DFT results

Task: estimate the PBEsol result for intermetallic CrAu2 (No. 139) ([001] axis strained uniaxially by -1.2%).
Answer: calculated band gap 0.00 eV

Q: What does HSE06 give for Ag2CdGeSe3Te (No. 8) ([100] axis strained uniaxially by +1%)?
A: The calculated band gap is 0.73 eV.

Task: estimate the HSE12 result for intermetallic CrOsCo4Al2 (No. 166).
Answer: calculated band gap 0.00 eV

Q: What does GW (G₀W₀@PBEsol) give for Ba2BiTaO6 (R-3) (at 6 GPa)?
A: The calculated band gap is 3.43 eV.
Experiment gives Ba2BiTaO6 (R-3) a band gap of 3.2 eV (film, 40 nm, optical absorption).